Crystal, Space group, Case, Method, Computed minimum vertical band gap [eV], experimental value
Bi1 Cd1 Cl1 S2, "Pnma, #62", -2% equibiaxial strain in (100), DFT (PBE), 2.095, -
ordered Sn0.5Ge0.5Se, -, 2D sheet, PBE0@PBE, 2.001, -
Os1 P1 Sb1, "Pmn21, #31", -, DFT (PBE), 0.963, -
ZrTiO4, I-4m2, +1.5% uniaxial strain along [001], HSEsol, 3.891, "unstrained ZrTiO4 (alloy, Pbcn): band gap 3.65 eV (diffuse reflectance at room temperature)"